Calculated properties

- alpha-Cu3(AsO4)2 [P21/c]: r2SCAN mean atomic volume 11.4 Å^3/atom [expt.: volume = 11.37 Å³/atom (diffraction)]
- CaYNi2Ga2 [P4mm]: PBEsol heat of formation -0.51 eV/atom
- Hf3BiSe [P4/nmm], (001) surface plane: rev-vdW-DF2 E_vac − E_F 4.51 eV
- Ba4GeTe2 [I-42d]: HSE06 calculated min. direct gap 1.02 eV, calculated band gap with SOC 0.96 eV
- SrBe2N2 [I4/mcm], Te on N's site: the study of a defect in HSE06 (on r2SCAN's structures) HSE06 tellurium donor ionization energy 0.09 eV, HSE06 depth of the defect's deepest level from the nearer band edge 0.09 eV
- Pd2CuAg [P4/mmm]: r2SCAN+rVV10 mean atomic volume 14.4 Å^3/atom
- Cu2Ti3Ta2O13 [C2/c]: r2SCAN+U mean atomic volume 10.8 Å^3/atom
- CsMo3Te3 [P63/m], interstitial H: r2SCAN+rVV10 ΔV on adding one H atom 1.8 Å^3, difference in total cell magnetic moment (with minus without one interstitial H atom) 0.00 μ_B
- Pt5Au4B [Cmcm], (001) surface plane, slab: large: RPBE carbon adsorption energy calculated with the RPBE functional 4.09 eV, CH3 adsorption energy (RPBE) 0.97 eV, C adsorption energy minus CH3 adsorption energy (RPBE) 3.13 eV
- RbSbTeO6 [P-31c], face: (0 0 1): r2SCAN relative area of the {0001} form in the equilibrium morphology 38 %
- La6YBiO12 [R-3], (21-34) surface plane: r2SCAN+rVV10 (remark: about 0.7 eV less on a face of like energy) VBM depth below vacuum (semi-local functional) 3.88 eV, EA (semi-local DFT) 0.58 eV
- MnZr4N5 [I4/m]: r2SCAN mean atomic volume 11.8 Å^3/atom
- Nd3MgAlS7 [P63]: r2SCAN shear modulus μ 34 GPa, Young modulus 87 GPa
- Zr14N15 [P-3m1]: r2SCAN net spin moment 0.00 μB per atom
- KMnS2 [C2/m]: r2SCAN net spin moment 0.00 μB per atom
- Sc2Rh3Ga9 [C2/c], (10-1) surface plane: r2SCAN E_vac − E_F 4.05 eV
- Sr3Ge2 [P4/mbm], (110) surface: r2SCAN E_vac − E_F 2.49 eV
- K2YScSe4 [P2/m]: HSE06 mean atomic volume 27.6 Å^3/atom
- MgBeS2 [Pna21], (120) surface plane: r2SCAN surface energy 0.59 J/m2
- NdEuON [P4/mmm]: r2SCAN calculated density 8.21 g/cm^3, energy relative to competing phases 19 meV/atom, DOS(E_F) 0.57 per eV per atom
- CsInF3 [Fm-3m]: QSGW with the vertex E_g (QSGW with vertex corrections) 6.26 eV, lowest direct QP bandgap (QSGW incl. vertex correction) 6.58 eV
- HfTa3Ni2 [Fmm2], (131) surface plane, treated as non-magnetic: r2SCAN surface energy 2.54 J/m2
- PbCu16Zn8Si7Te16S16 [P2]: r2SCANh net spin moment 0.00 μB per atom
- NaCu4Cd2ZnGa4 [P4/mbm], (110) surface plane: r2SCAN E_vac − E_F 3.77 eV
- V2Re [P-3m1]: r2SCAN shear modulus μ 100 GPa, Young modulus 267 GPa
- HfZrC [Imma]: r2SCAN calculated density 9.20 g/cm^3, energy relative to competing phases 11 meV/atom, cohesive energy E_c 7.31 eV/atom, DOS(E_F) 0.31 per eV per atom
- NiCrTe4 [C2/m]: r2SCAN+rVV10 maximum local magnetic moment 2.94 μ_B, μ_0M_s 0.00 T, magnitude of the spin polarization at the Fermi level 0.00 %, energy gain of the FM state over the most stable alternative spin configuration -31 meV per magnetic atom
- Na12Nb4O15(O2) [P1]: HSE06 net spin moment 0.00 μB per atom
- BiSbTeSe2 [R3m]: r2SCAN+rVV10 shear modulus μ 21 GPa, Young modulus 51 GPa
- BaPtSi [P213], (100) surface: PBEsol E_vac − E_F 3.09 eV
- ordered TaCoGe0.5Si0.5 [P21/m], (013) surface plane, treated as non-magnetic: r2SCAN E_vac − E_F 4.47 eV
- Sc2GaAlTe6 [Cm], interstitial H: the study of a defect (r2SCAN, against HSE06's band edges) formation energy of the defect with the Fermi level at mid-gap, under growth conditions that favour it 1.10 eV